Simulation summary

Na2TaAsO6 in R-3 / DFT-PBE / elastic constant C44 77.60 GPa
KAgO2 (010) surface in P21/c, slab thickness = 7.4 Å / MACE-MPA-0 (machine-learned potential) / γ_surf 0.51 J m⁻²
novgorodovaite (CaCH2O3Cl), V_Cl (q = 0) center, 32-site supercell / PBE+D3 / total spin moment m_s of the cell 1 μ_B / largest local spin magnetic moment μ_spin 0.176 μ_B
Li2ZnGe (110) surface in F-43m, slab thickness = 6.5 Å / DFT (LDA) / E_vac − E_F 3.82 eV
GaAlAsSb in Pm, neutral As-on-Sb antisite (site 3 of 4), 32-atom cell, from the pure elements / DFT-PBE (remark: doubtful: it includes the strain energy of another functional's geometry) / formation energy -0.53 eV
SnHfO4 in Cmmm, Si_Hf center, 1 out of 4 / DFT-r2SCAN / unit-cell parameter a 6.662 Å / b lattice parameter 6.725 Å / cell length c 3.135 Å / average of the 6 shortest interatomic distances from the doping site 1.854 Å / change in average atomic volume -4.821 %
TiCuAl4 in P4/nmm, Zr_Ti center, 1 out of 4 / DFT-PBE / density of states within about 0.4 eV of the Fermi energy 0.674 states/eV per atom
CsRb4Ca2As3 in I4/mmm, V_As (q = 0) center (4-fold site), pure-element reservoirs, 30-atom supercell / DFT-PBE / formation energy 3.62 eV
In2SbGa6Al3P12 in C2 / PET-OMAD-S (machine-learned potential) / bulk modulus B_0 72 GPa
Y2ScAlO6 in R3 / r2SCAN+rVV10 / calculated largest eigenvalue gap in the neighborhood of the Fermi level 5.262 eV / calculated highest occupied to lowest unoccupied eigenvalue gap 5.262 eV
germanium (001) surface, slab thickness 7.2 Å, H-passivated / DFT-r2SCAN / calculated energy band gap 1.90 eV
orthorhombic MgGeN2 in Pna21, (010) surface, 16.6 Å film / DFT-PBE / calculated minimum vertical band gap 2.157 eV; vs lab value: MgGeN2 (Pna21): band gap = 4.28 eV (film, optical transmittance)
ZrVSi (001) surface in P4/nmm, slab thickness = 14.5 Å / DFT-PBEsol / E_vac − E_F 3.01 eV
ordered Ga0.5Al0.5 in Pm, V_Ga (q = 0) center (next to 5 Al and 7 Ga), 32-atom supercell, Ga-rich conditions / PBE+D3 (remark: doubtful: it includes the strain energy of another functional's geometry) / formation energy 0.18 eV
CuCdSn2O6 in R3 / r2SCAN+rVV10 / density of states within about 0.4 eV of the Fermi energy 0.246 states/eV per atom / spin polarisation near the Fermi level -99.84 % / largest local spin magnetic moment μ_spin 0.673 μ_B
Zn3SSeTe in P3m1, neutral S interstitial, 36-atom cell, from the pure elements / DFT-PBE (remark: doubtful: it includes the strain energy of another functional's geometry) / formation energy 1.67 eV